Computed values

Task: estimate the revPBE result for InSn (P6_3/mmc).
Answer: DOS within ~0.2 eV of E_F 0.505 states/eV per atom

Q: What does optB86b-vdW+U give for AgGaO2 (P4/mmm) (remark: doubtful)?
A: The DOS within ~0.2 eV of E_F is 0.214 states/eV per atom.

Task: estimate the PBE result for WMoN2 (P-3m1) (uniaxial strain ∥ [0001]: +0.5%).
Answer: DOS within ~0.2 eV of E_F 0.455 states/eV per atom, mean magnitude of the group velocity on the Fermi surface 7.214 10⁵ m/s, strain-induced change in total energy 0.483 meV/atom and tension-positive uniaxial stress 3.315 GPa

Q: What does LDA (VWN) give for Hf2TiNb2N5 (Immm) (+2.25% biaxial strain in the (010) plane)?
A: The DOS within ~0.2 eV of E_F is 0.436 states/eV per atom.

Q: What does PBE give for Li2Ag4PtNi (R-3m) (keeping the Li2Mg4PtNi lattice)?
A: The DOS within ~0.2 eV of E_F is 0.376 states/eV per atom.

Task: estimate the PBE result for GeSnC2 (R3m) (uniaxial strain ∥ [0001]: +2.4%).
Answer: DOS within ~0.2 eV of E_F 0.106 states/eV per atom, strain-induced change in total energy 7.165 meV/atom and tension-positive uniaxial stress 6.120 GPa

Task: estimate the PBEsol result for CoCuIn3 (P3m1) ((11-20) in-plane biaxial strain of +2%).
Answer: DOS within ~0.2 eV of E_F 0.421 states/eV per atom

Q: What does WC give for AlCu (Pm-3m) (started as CsCl type)?
A: The DOS within ~0.2 eV of E_F is 0.312 states/eV per atom and the mean magnitude of the group velocity on the Fermi surface is 9.105 10⁵ m/s.

Q: What does LDA give for FePt2Ni (P2/m)?
A: The DOS within ~0.2 eV of E_F is 0.971 states/eV per atom, the mean magnitude of the group velocity on the Fermi surface is 3.411 10⁵ m/s, the spin polarisation near the Fermi level is -59.65 % and the largest single-site spin moment (m_max) is 2.962 μ_B.

Q: What does LAK give for Ti4AlSi3 (Pm) ((010) in-plane biaxial strain of -1.6%)?
A: The DOS within ~0.2 eV of E_F is 0.496 states/eV per atom.

Q: What does PBE give for Co2NiSi6 (P-3m1)?
A: The DOS within ~0.2 eV of E_F is 0.236 states/eV per atom.

Q: What does PBE+D3(BJ) give for TaMoS4 (P-6m2) (-3.6% biaxial strain in the (0001) plane)?
A: The DOS within ~0.2 eV of E_F is 0.386 states/eV per atom, the strain-induced change in total energy is 43.84 meV/atom and the mean in-plane stress σ_∥ (positive = tensile) is -11.15 GPa.

Task: estimate the MS2 result for AuPtCd2Pb2 (F222) (remark: doubtful).
Answer: DOS within ~0.2 eV of E_F 0.492 states/eV per atom

Q: What does r2SCAN give for B27 FeB (+2% (001) biaxial strain, out-of-plane dimension fixed)?
A: The DOS within ~0.2 eV of E_F is 0.555 states/eV per atom, the spin polarisation near the Fermi level is -46.62 % and the largest single-site spin moment (m_max) is 2.193 μ_B.
Experimentally, unstrained FeB (Pnma) has an ordered moment of 1.1 μB (for Fe, 4 K, magnetisation).

Task: estimate the PBE result for AlB2-type VB2 (P6/mmm).
Answer: DOS within ~0.2 eV of E_F 0.415 states/eV per atom and mean magnitude of the group velocity on the Fermi surface 4.828 10⁵ m/s

Task: estimate the PBE result for NbCr (R-3m).
Answer: DOS within ~0.2 eV of E_F 1.135 states/eV per atom and mean magnitude of the group velocity on the Fermi surface 4.314 10⁵ m/s

Task: estimate the r2SCAN result for Sr3In (Fm-3m).
Answer: DOS within ~0.2 eV of E_F 0.699 states/eV per atom and mean magnitude of the group velocity on the Fermi surface 3.960 10⁵ m/s

Task: estimate the PBEsol result for WMo4C5 (Amm2) (+1.6% biaxial strain in the (001) plane).
Answer: DOS within ~0.2 eV of E_F 0.206 states/eV per atom, strain-induced change in total energy 13.17 meV/atom and mean in-plane stress σ_∥ (positive = tensile) 12.77 GPa

Task: estimate the PBE result for Sn3C2Ge (I-4m2) (remark: doubtful).
Answer: DOS within ~0.2 eV of E_F 0.127 states/eV per atom

Task: estimate the PBEsol result for Ga3NSb2 (P3m1).
Answer: DOS within ~0.2 eV of E_F 0.247 states/eV per atom

Task: estimate the PBE result for Li2HfCoP2 (P-4m2).
Answer: DOS within ~0.2 eV of E_F 0.342 states/eV per atom, spin polarisation near the Fermi level -63.77 % and largest single-site spin moment (m_max) 1.069 μ_B

Q: What does LDA give for Zr2NbN3 (P-3m1)?
A: The DOS within ~0.2 eV of E_F is 0.378 states/eV per atom.

Task: estimate the r2SCAN result for ZrNb2MoN4 (Cm) ((100) in-plane biaxial strain of +1%).
Answer: DOS within ~0.2 eV of E_F 0.244 states/eV per atom, strain-induced change in total energy 3.190 meV/atom and mean in-plane stress σ_∥ (positive = tensile) 4.755 GPa

Task: estimate the LDA+SOC result for HfTaW2Si4 (Pmmm).
Answer: DOS within ~0.2 eV of E_F 0.512 states/eV per atom

Q: What does AM05 give for VWC2 (Pmm2)?
A: The DOS within ~0.2 eV of E_F is 0.749 states/eV per atom and the mean magnitude of the group velocity on the Fermi surface is 2.967 10⁵ m/s.

Task: estimate the PBE result for MoAg (Cmmm) (uniaxial [001] strain of +2%, laterally clamped).
Answer: DOS within ~0.2 eV of E_F 0.742 states/eV per atom, strain-induced change in total energy 4.512 meV/atom and tension-positive uniaxial stress 4.445 GPa

Task: estimate the optB88-vdW result for ScVB4 (Pmmm).
Answer: DOS within ~0.2 eV of E_F 0.205 states/eV per atom

Task: estimate the r2SCAN result for Ag3In (P-3m1) (remark: doubtful).
Answer: DOS within ~0.2 eV of E_F 0.253 states/eV per atom and mean magnitude of the group velocity on the Fermi surface 12.35 10⁵ m/s

Q: What does PBE give for Sn2GeC (P-4m2) (at 4 gigapascals)?
A: The DOS within ~0.2 eV of E_F is 0.172 states/eV per atom and the mean magnitude of the group velocity on the Fermi surface is 3.861 10⁵ m/s.

Task: estimate the PBEsol result for LiLaAg2 (P4/mmm) (uniaxial [110] strain of +1.6%, laterally clamped).
Answer: DOS within ~0.2 eV of E_F 0.643 states/eV per atom and mean magnitude of the group velocity on the Fermi surface 5.215 10⁵ m/s

Q: What does LDA give for Ag2Li3F5 (I4/mmm) (at 6 gigapascals) (remark: doubtful)?
A: The DOS within ~0.2 eV of E_F is 0.223 states/eV per atom.

Q: What does WC give for SnBiF (P-6m2)?
A: The DOS within ~0.2 eV of E_F is 0.510 states/eV per atom and the mean magnitude of the group velocity on the Fermi surface is 6.960 10⁵ m/s.